Calculated properties

r2SCAN+D3(BJ) gives PtS2 in R-3m a V/N of 21.9 Å^3/atom. When PtS2 (P-3m1) is measured, the volume is 18.26 Å³/atom (diffraction).
r²SCAN predicts that magnesium cadmium telluride (MgCdTe2) in Cm has a V/N of 34.5 Å^3/atom.
r²SCAN gives MnRu2Zn in R-3m a V/N of 13.2 Å^3/atom.
r²SCAN predicts that In4NP2As in I-42m has a V/N of 23.4 Å^3/atom.
PET-OMat-S (machine-learned potential) predicts that intermetallic Ag3Cu3Sn2 in R3m (under an applied pressure of 3 GPa) has a V/N of 16.5 Å^3/atom.
PET-OMat-S (machine-learned potential) gives L12 VCo3 (biaxial ε∥ = +0.8%, (001) plane) a V/N of 11.0 Å^3/atom. Experiment gives unstrained VCo3 (P6/mmm) a volume of 11.21 Å³/atom (diffraction).
MACE-MPA-0 (machine-learned potential) gives barium titanium niobium oxide (Ba2TiNbO6) in P4/mmm a V/N of 13.8 Å^3/atom.
LDA gives Bi2Te3-type In2Te3 in R-3m a V/N of 29.1 Å^3/atom. As measured, In2Te3 (F-43m) has a volume of 35.18 Å³/atom (diffraction).
PBEsol gives intermetallic YCu2Sn2 in P4/nmm (biaxial ε∥ = -2%, (001) plane) a V/N of 19.4 Å^3/atom.
PET-OMat-S (machine-learned potential) predicts that intermetallic Ni2Al3 in I4/mmm (uniaxial strain ε = -1.2% along [100]) has a V/N of 12.8 Å^3/atom.
PET-OMAD-S (machine-learned potential) gives chromium carbide (Cr3C2) in P4/mbm (biaxial ε∥ = +1%, (110) plane) a V/N of 8.3 Å^3/atom. Experimentally, unstrained Cr3C2 (Pnma) has a volume of 8.98 Å³/atom (diffraction).
r2SCAN+D3(BJ) gives CS2 in P4_2/mnm (under an applied pressure of 4 GPa) a V/N of 20.3 Å^3/atom.
PET-OMat-S (machine-learned potential) predicts that intermetallic NiTi in P31m has a V/N of 13.6 Å^3/atom. When NiTi (P21/m) is measured, the volume is 13.68 Å³/atom (diffraction).
vdW-DF3-opt1 gives magnesium nickel nitride (MgNiN) in P4/mmm a V/N of 11.4 Å^3/atom.
r²SCAN predicts that intermetallic Mg4RhAu in Cmmm has a V/N of 17.7 Å^3/atom.
PBEsol predicts that intermetallic Mn2CuGa in P4/mmm has a V/N of 12.4 Å^3/atom.
r²SCAN predicts that intermetallic Pt2Al in Pnma (biaxial ε∥ = +2.4%, (010) plane) has a V/N of 14.9 Å^3/atom.
PBEsol gives intermetallic MoAu3 in Pmmn a V/N of 16.5 Å^3/atom.
MACE-MPA-0 (machine-learned potential) predicts that theta-Al2O3 (uniaxial strain ε = +1.2% along [100]) has a V/N of 9.7 Å^3/atom. In experiments on unstrained Al2O3 (C2/m), the volume is 9.37 Å³/atom (diffraction).
HSEsol predicts that intermetallic Co2NiGa in P4/mmm has a V/N of 11.6 Å^3/atom.
PET-MAD-S 1.6 (machine-learned potential) predicts that Pt5LiAg2 in I4/mmm (+3% biaxial strain in the (001) plane) has a V/N of 15.6 Å^3/atom.
HISS gives Nb5Mo4 in P-3m1 a V/N of 16.5 Å^3/atom.
PET-OMat-S (machine-learned potential) predicts that GeSb2Te4 in I-4m2 has a V/N of 32.4 Å^3/atom.
HSE06 predicts that TiInCl6 in R-3 has a V/N of 24.5 Å^3/atom.
MACE-MPA-0 (machine-learned potential) gives CoPd5 in C2/m a V/N of 14.9 Å^3/atom.
HSE06 gives ZnGa2SSe3 in P1 a V/N of 23.7 Å^3/atom.
PBEsol predicts that SnTi3C2Se2 in P3m1 has a V/N of 14.8 Å^3/atom.
HSE06 gives zirconium nickel silicide (ZrNiSi3) in Cmmm (under an applied pressure of 3 GPa) a V/N of 14.5 Å^3/atom.
r²SCAN predicts that D0a NbPt3 (biaxial ε∥ = -0.5%, (001) plane) has a V/N of 15.6 Å^3/atom. As measured, unstrained NbPt3 (P21/m) has a volume of 15.35 Å³/atom (diffraction).
PBEsol gives Ni4AuIn in C2/m a V/N of 12.9 Å^3/atom.
PET-OMat-S (machine-learned potential) gives chromium molybdenum vanadium nitride (Cr2MoVN4) in P-6m2 (ordered P-6m2 structure with 9% unlike-atom pairs) a V/N of 8.8 Å^3/atom.
HSE06+D3 predicts that InGaSSe in R3m (biaxial ε∥ = +0.8%, (0001) plane) has a V/N of 26.1 Å^3/atom.